Calculated properties

r²SCAN0 gives ZnSeO₃ (Pbca, #61) a unit cell dimension a of 6.181 Å, a lattice constant b of 11.929 Å and a cell length c of 7.239 Å. In experiments on it, a = 6.225, b = 11.976, c = 7.188 Å (diffraction, on the paper's own axes).
r²SCAN+D4 predicts that ZnMoO₄ (P1̄, #2) has a unit cell dimension a of 6.929 Å, a lattice constant b of 8.322 Å, a cell length c of 9.635 Å, an angle between the b and c axes of 96.57 °, a crystallographic angle β of 107.04 ° and a lattice angle γ of 101.57 °.
BLYP predicts that GdAgGe (P6̄2m, #189) has a unit cell dimension a of 7.423 Å and a cell length c of 4.311 Å. Experimentally, GdAgGe (P-62m) has a = 7.165, c = 4.234 Å (diffraction).
optB88-vdW gives Heusler Co₂MnSi a unit cell dimension a of 5.627 Å. When it is measured, a = 5.654 Å (bulk).
DFT-r2SCAN gives AlVTe₂O₈ (P2₁/c, #14) a unit cell dimension a of 8.009 Å, a lattice constant b of 4.825 Å, a cell length c of 17.666 Å and a crystallographic angle β of 112.89 °. As measured, AlVTe2O8 (P21/c) has a = 7.935 Å (298 K, X-ray diffraction, on the paper's own axes).
rev-vdW-DF2 gives CsTmZnTe₃ (Cmcm, #63) a unit cell dimension a of 4.361 Å, a lattice constant b of 16.707 Å and a cell length c of 11.515 Å. Experimentally, it has a = 4.347, b = 16.712, c = 11.516 Å (153 K, diffraction, on the paper's own axes).
BLYP gives TiRh3 (Pm-3m) a unit cell dimension a of 3.908 Å. As measured, it has a = 3.821 Å (AuCu3 type).
vdW-DF-cx predicts that RbBi₂ (Fd3̄m, #227) has a unit cell dimension a of 9.508 Å. As measured, it has a = 9.601 Å (C15 Cu2Mg type).
DFT-PBE predicts that AuTeI (P2₁/c, #14) has a unit cell dimension a of 8.021 Å, a lattice constant b of 7.899 Å, a cell length c of 7.412 Å and a crystallographic angle β of 105.60 °. In experiments on AuTeI (P21/c), a = 7.313, b = 7.624, c = 7.255 Å (crystal structure determination, on the paper's own axes).
HSE06+D3 predicts that δ-TaN (Fm3̄m, #225) has a unit cell dimension a of 4.340 Å. Experimentally, TaN (Fm-3m) has a = 4.358 Å (powder).
AM05 gives L21 Ni₂ZrAl a unit cell dimension a of 6.053 Å. When Ni2ZrAl (Fm-3m) is measured, a = 6.12 Å.
r²SCAN+rVV10 predicts that GdC2 (I4/mmm) has a unit cell dimension a of 3.707 Å and a cell length c of 6.250 Å. In experiments on it, a = 3.718, c = 6.275 Å (α, tetragonal CaC2 type).
r²SCANh predicts that monoclinic CdSiO₃ has a unit cell dimension a of 6.961 Å, a lattice constant b of 7.262 Å, a cell length c of 15.055 Å and a crystallographic angle β of 94.86 °. Experiment gives CdSiO3 (P21/c) a = 6.946, b = 7.256, c = 15.07 Å (on the paper's own axes).
vdW-DF-cx predicts that 2H-WSe2 (P63/mmc) has a unit cell dimension a of 3.281 Å and a cell length c of 12.992 Å. Experimentally, it has a = 3.282, c = 12.96 Å (2H hexagonal, quoted from earlier work).
BEEF-vdW predicts that trirutile ZnSb₂O₆ has a unit cell dimension a of 4.768 Å and a cell length c of 9.455 Å. In the lab, it shows a = 4.67, c = 9.24 Å (ordoñezite).
RPBE gives zircon-type YCrO₄ a unit cell dimension a of 7.256 Å and a cell length c of 6.317 Å. Experimentally, it has a = 7.089, c = 6.281 Å (zircon, 300 K, powder XRD).